Calculated properties

According to PBE, Ti3Pt (Pm-3n) has a formation energy from the elements of -0.65 eV atom⁻¹. According to PBEsol, BiIn3O6 (R3) (-2% (11-20) biaxial strain) has a cell length c of 14.44 Å, a mass density of 8.102 g/cm³, a mean nearest-neighbour distance of 2.145 Å, a shortest O–neighbor distance in the first coordination shell of 2.098 Å, a longest center-to-vertex distance in the O coordination polyhedron of 2.442 Å and a strain perpendicular to the (11-20) plane of 1.951 %. At the PBEsol level, cubic O3SnTi shows an atomic volume of 11.9 A^3/atom. According to PBE+D3(BJ), S10Sn4Zr (P-3m1) (remark: without LO-TO splitting) has an ω_max(Γ) of 354 1/cm. According to r2SCAN, NaCl-type BaS (pressurized to 0.5 GPa) has an atomic volume of 32.7 A^3/atom. As measured, BaS (Fm-3m) at ambient pressure has a volume of 32.58 Å³/atom (diffraction). At the PBEsol level, NiCo2Si (Fm-3m) shows a magnetic moment per atom of 0.47 μB/atom. At the PBE+D3(BJ) level, AuCl4In (C2/m) (pressurized to 1 GPa) (remark: doubtful) shows a volume strain ε_V of -5.488 %. According to PET-MAD-S 1.6 (machine-learned potential), half-Heusler AuLiSb has an atomic volume of 21.6 A^3/atom. At the LDA level, BiNaO6Ti2 (R3) (remark: doubtful: it includes the strain energy of another functional's geometry) shows a formation energy from the elements of -2.74 eV atom⁻¹. According to PBEsol, ordered GaP0.375As0.375Sb0.25 (Pm) (remark: doubtful: the gap is so narrow that the bands may be crossed or inverted) has a computed lowest direct band-gap energy E_dir of 0.074 eV. At the PBE level, N4Si3 (Fd-3m) (fixed Ge3N4 cell) shows a minimum optical phonon frequency ω_min at the Γ point (imaginary modes negative) of 220.5 1/cm, an average high-frequency dielectric constant of 6.258, an isotropically averaged refractive index n(λ → ∞) of 2.502 and an optical anisotropy Δn (n_e − n_o) of 0.000. In experiments on unstrained N4Si3 (amorphous), the electronic permittivity is 3.8 and the refractive index is 2.05 (298 K). According to PBE, alpha-LiFeO2-type InLiO2 (+2.4% (001) biaxial strain) has a low-frequency dielectric constant of 32.9. At the RPBE level, B2CoPt (I-4m2) (+1.5% (001) biaxial strain, out-of-plane dimension fixed) shows a density of states N(E) averaged over approximately E_F ± 0.2 eV of 0.291 states/eV per atom, a strain energy per atom of 7.079 meV atom⁻¹ and an average in-plane stress (σ_xx + σ_yy)/2 (tensile > 0) of 7.688 GPa. According to PBE, ordered Cd0.625Zn0.375Te (Cm) has an electron band mass of 0.06 m0. According to r2SCAN, LiInSnO4 (Pmc21) has an atomic volume of 12.1 A^3/atom. At the PBEsol level, a two-dimensional structure of BiFO2Sr shows an electron band mass of 0.20 m0. At the PW91 level, ε-Fe (+1.5% strain applied along the [11-20] axis) (remark: doubtful) shows an atomic volume of 10.4 A^3/atom. Measurements on unstrained Fe (Im-3m) find a volume of 11.64 Å³/atom (10 K, diffraction). At the PBE level, SnTa3 (P63/mmc) shows an atomic volume of 19.2 A^3/atom. In experiments on SnTa3 (Pm-3n), the volume is 18.36 Å³/atom (diffraction). At the MACE-MPA-0 (machine-learned potential) level, Co2NiAl (P-6m2) (remark: without LO-TO splitting) shows an ω_max(Γ) of 334 1/cm. According to PBE, CSi (Amm2) (+2% (001) biaxial strain) has a computed band-gap energy of 0.39 eV. In experiments on unstrained CSi (6H), the band gap is 3.0 eV (approximate value). According to LDA, ordered Li3OCl0.5Br0.5 (P4/mmm) (+2% (001) biaxial strain, out-of-plane dimension fixed) has a minimum optical phonon frequency ω_min at the Γ point (imaginary modes negative) of 107.2 1/cm. According to PW91, AsInPSb (Pmm2) (+1.5% (010) biaxial strain) has a density of states N(E) averaged over approximately E_F ± 0.2 eV of 0.260 states/eV per atom. According to PBE, Fe3Co2Mn (P-3m1) has a formation energy from the elements of 0.03 eV atom⁻¹. At the BLYP level, elpasolite Br6Cs2LaLi (Fm-3m) shows an atomic volume of 40.0 A^3/atom. At the PET-OMAD-S (machine-learned potential) level, Ta2Nb2V3N7 (C2/m) (remark: without LO-TO splitting) shows an ω_max(Γ) of 653 1/cm. At the PBEsol level, AlN shows a low-frequency dielectric constant of 8.6. In the lab, AlN (P63mc) shows a static permittivity of 9.14 (wurtzite, average). According to PBE, Cd4CF4 (I4/mmm) has an electron band mass of 0.20 m0. According to HSE06@PBE, NaCl-type SSr has a computed lowest direct band-gap energy E_dir of 4.076 eV. In the lab, SSr (Fm-3m) shows a smallest direct gap of 4.83 eV (NaCl structure, 2 K, at X). At the PBEsol level, PdPt3Si4 (Pm) (+2.4% (100) biaxial strain, out-of-plane dimension fixed) shows a density of states N(E) averaged over approximately E_F ± 0.2 eV of 0.251 states/eV per atom, a strain energy per atom of 21.00 meV atom⁻¹ and an average in-plane stress (σ_xx + σ_yy)/2 (tensile > 0) of 8.968 GPa. According to r2SCAN, Ba2NbO6Sc (P4/mmm) (+1% strain applied along the [110] axis) has an atomic volume of 14.1 A^3/atom. At the PBE level, ordered In0.75Ga0.25P (P-4m2) (+1.6% (001) biaxial strain) shows a minimum optical phonon frequency ω_min at the Γ point (imaginary modes negative) of 61.34 1/cm. At the r2SCAN level, AgBiO2 (R-3m) shows a computed band-gap energy of 1.15 eV.